{"compound": "Mg8(TeO4)(SO4)7", "space_group": "Cmm2", "method": "r2SCAN0", "formation energy [eV per atom]": -2.09}
{"compound": "NiTa2O6", "space_group": "P42/mnm", "system": "(110) surface", "method": "DFT-r2SCAN", "adsorption energy of whole H2 in r2SCAN [eV]": -0.26}
{"compound": "LaBi₂Se", "space_group": "Cmcm", "method": "rev-vdW-DF2", "magnetic moment [μB per atom]": 0.00}
{"compound": "K₆O(SO₄)₂", "space_group": "Fm3̄m", "method": "DFT-HSE06", "magnetic moment [μB per atom]": 0.00}
{"compound": "Be₃GePN₅", "space_group": "C2", "system": "(112) slab", "method": "DFT-r2SCAN", "remark": "may be polar", "surface energy [J/m²]": 2.49}
{"compound": "Rb₂Mg₁₇Te₁₈", "space_group": "P4̄m2", "method": "r2SCAN+rVV10", "formation energy [eV per atom]": -1.02}
{"compound": "NiCu6Ge", "space_group": "P4/mmm", "method": "DFT-HSE06", "magnetic moment [μB per atom]": 0.00}
{"compound": "Ti₂CrTc₃", "space_group": "Cmmm", "method": "DFT-r2SCAN", "formation energy [eV per atom]": -0.35}
{"compound": "SrSmInSeS₃", "space_group": "Pnma", "method": "derived from HSE06, and from the study of doping limits (r2SCAN+rVV10, against HSE06's band edges)", "span between the two doping limits [eV]": 1.21}
{"compound": "LiTaN₂", "space_group": "R3̄m", "method": "DD-r2SCANH with spin-orbit coupling", "calculated band gap [eV]": 2.17}
{"compound": "YCu2ScS4", "space_group": "Pm", "method": "DFT-r2SCAN", "density [g/cm³]": 4.22, "energy above competing phases [meV/atom]": 17, "cohesive energy [eV/atom]": 5.01}
{"compound": "NiCu₄Ge", "space_group": "P2₁/m", "method": "DFT-r2SCAN", "density [g/cm³]": 9.12, "energy above competing phases [meV/atom]": 43, "cohesive energy [eV/atom]": 4.06, "states at Fermi level [per eV per atom]": 0.31}
{"compound": "magnesium monoxide", "space_group": "P6₃/mmc", "experiment": "MgO (Fm-3m): Young's modulus = 315 GPa (ceramic, 293 K); MgO (rock salt, Fm-3m): shear modulus = 130 GPa (293 K)", "method": "DFT-r2SCAN", "shear modulus [GPa]": 123, "Young's modulus [GPa]": 296}
{"compound": "ScTiFe₄", "space_group": "F4̄3m", "method": "DFT-r2SCAN", "density [g/cm³]": 6.26, "energy above competing phases [meV/atom]": -8, "cohesive energy [eV/atom]": 4.78, "states at Fermi level [per eV per atom]": 0.41}
{"compound": "InAl₂BO₆", "space_group": "Pnma", "method": "DFT-r2SCAN", "formation energy [eV per atom]": -2.74}
{"compound": "Be₂Ga₂Al₄O₁₁", "space_group": "C2/c", "method": "DFT-r2SCAN", "density [g/cm³]": 4.49, "energy above competing phases [meV/atom]": 80, "cohesive energy [eV/atom]": 5.95}
{"compound": "Ni₃Sb₅", "space_group": "Cmc2₁", "method": "DFT-r2SCAN", "shear modulus [GPa]": 49, "Young's modulus [GPa]": 127}
{"compound": "Pd₅AgSn₂", "space_group": "Pbam", "system": "slab: large", "method": "DFT-r2SCAN", "adsorption energy of H by r2SCAN [eV]": -0.55, "adsorption energy of S by r2SCAN [eV]": -0.77, "adsorption energy of H less that of S by r2SCAN [eV]": 0.22}
{"compound": "VAl4", "space_group": "P21/m", "method": "DFT-r2SCAN", "remark": "the magnetic order is undecided", "largest atomic moment [μB]": 0.54, "magnetisation [T]": 0.00, "size of the spin polarisation at Fermi level [%]": 0.00, "lead of parallel spins over the best other order [meV per magnetic atom]": -3}
{"compound": "SrGeAs2", "space_group": "I-42d", "system": "no spin", "method": "DFT-HSE06", "calculated least direct gap [eV]": 1.15, "density [g/cm³]": 4.79}
{"compound": "ReRuAlSi2", "space_group": "I4mm", "method": "DFT-r2SCAN", "density [g/cm³]": 9.36, "energy above competing phases [meV/atom]": -11, "cohesive energy [eV/atom]": 5.96, "states at Fermi level [per eV per atom]": 0.06}
{"compound": "plumbous oxide", "space_group": "Ibam", "experiment": "PbO (P4/nmm): volume = 19.83 Å³/atom (295 K, diffraction)", "method": "DFT-r2SCAN", "volume [Å³ per atom]": 20.6}
{"compound": "HfNTe", "space_group": "C2/m", "system": "(001) slab, slab: large", "method": "DFT-r2SCAN", "adsorption energy of F by r2SCAN [eV]": 1.01}
{"compound": "ordered Na₁.₅Li₀.₅Mo₃Se₄", "space_group": "P1̄", "method": "DFT-r2SCAN", "shear modulus [GPa]": 29, "Young's modulus [GPa]": 72}